First-principles data

Rh2CuV in Fm-3m was studied in HSE06, where its density of states within about 0.2 eV of the Fermi energy equals 0.221 states/eV per atom and its average electron speed at the Fermi level equals 3.879 10⁵ m/s.
Within TASK, Al5N2PAs2 in R3m is found to have a direction-averaged hole mass mh (harmonic mean) of 0.343 m_0.
When Cs2AgBiBr6 (Fm-3m) is measured, the smallest direct gap is 2.5 eV (film, optical absorption). Within M11, Cs2AgBiBr6 in Fm-3m is found to have a calculated minimum vertical band gap of 7.865 eV.
Within PET-MAD-S 1.6 (machine-learned potential), LaScAu2Ga2 in C2/m is found to have a highest Γ-point phonon frequency of the simulation cell of 212.6 cm-1.
AgCuCdSiSe4 in I-4 was studied in PBEsol, where its calculated minimum vertical band gap equals 0.245 eV.
Within HSE06, ScAl4Sb2P3 in P1 is found to have a calculated electronic band gap of 1.84 eV.
MgCu4Al in F-43m was studied in HSE06, where its calculated electronic band gap equals 0.00 eV.
In2GaP2As in I-4m2 (under biaxial strain of +3% in the (001) plane) was studied in PET-MAD-S 1.6+D3(BJ) (machine-learned potential), where its strain energy per atom equals 12.07 meV/atom and its avg. in-plane stress (+ = tension) equals 2.592 GPa.
Within PBEsol, BaMgAl3 in I-4m2 is found to have an elastic constant C33 of 88.08 GPa, an elastic constant C44 of 46.34 GPa, a Poisson's ratio (Hill) of 0.204, a polycrystalline longitudinal sound velocity of 5.402 km s⁻¹, a polycrystalline transverse sound velocity of 3.292 km s⁻¹ and an elastic Debye temperature θD of 373.1 K.
Within PBEsol, Nb4Ru2Mo3 in P-3m1 is found to have an elastic constant C33 of 368.3 GPa, an elastic constant C44 of 113.6 GPa, a Poisson's ratio (Hill) of 0.319, a polycrystalline longitudinal sound velocity of 6.198 km s⁻¹, a polycrystalline transverse sound velocity of 3.197 km s⁻¹ and an elastic Debye temperature θD of 424.6 K.
Within GFN1-xTB (tight binding), NiSi2 in Fm-3m (+6.75% shear strain between [110] and [001]) is found to have a min. optical phonon freq. at Γ (imag. as negative) of 146.3 cm-1.
Within r2SCAN+SOC, Na2MoF5 in P4/mmm (remark: not the ground state) is found to have a magnetization M of 0.37 μB per atom.
CdHgZnSe3 in Imm2 was studied in PBEsol, where its G_VRH equals 17.95 GPa, its E_Hill equals 48.61 GPa, its Poisson's ratio (Hill) equals 0.354, its polycrystalline longitudinal sound velocity equals 3.503 km s⁻¹, its polycrystalline transverse sound velocity equals 1.665 km s⁻¹ and its elastic Debye temperature θD equals 187.5 K.
When Cu2CdSnS4 (I-42m) is measured, the band gap is 1.41 eV. Within PBEsol, copper cadmium tin sulfide in I-4 is found to have a calculated electronic band gap of 0.00 eV.
Hf2MoIn in P4/mmm (at 4 gigapascals) was studied in WC, where its min. optical phonon freq. at Γ (imag. as negative) equals 94.70 cm-1.
Gd3Sc3TeO12 in R3 was studied in PBEsol+U, where its magnetization M equals 1.11 μB per atom.
La2PtAg3 in Pmm2 was studied in r2SCAN, where its density of states within about 0.4 eV of the Fermi energy equals 0.652 states/eV per atom and its highest Γ-point phonon frequency of the simulation cell equals 166.6 cm-1.
CaMnS2O8 in C2/m was studied in HSE06, where its largest local spin magnetic moment μ_spin equals 4.435 μB.
Within PBEsol, HgZnSe2 in P3m1 (remark: without LO-TO splitting) is found to have a top zone-centre optical mode of 220 cm-1.
WNi3Cd2 in P4/mmm was studied in SevenNet-0 (machine-learned potential), where its incompressibility equals 140 GPa.
Within PBEsol, Mo2GeSi3 in Cm is found to have a density of states within about 0.2 eV of the Fermi energy of 0.097 states/eV per atom, a G_VRH of 179.6 GPa, an E_Hill of 418.9 GPa, a ħω_p (directional average) of 2.370 eV, a ρ × λ (directional average) of 52.22 10⁻¹⁶ Ω m² and a Poisson's ratio (Hill) of 0.166.
Within MS2, Hf2Pb2CGe3 in Pmm2 is found to have a density of states within about 0.2 eV of the Fermi energy of 0.587 states/eV per atom.
Within LDA, Ba2SnPbO6 in Fm-3m (remark: doubtful: the cell and its end members may not have kept one structure) is found to have a ΔH_mix relative to BaSnO3 (Pm-3m) and BaPbO3 (Pm-3m) of 2.630 meV/atom.
Within LDA, In2AlGaTe4 in P1 is found to have an enthalpy of formation of -0.27 eV per atom.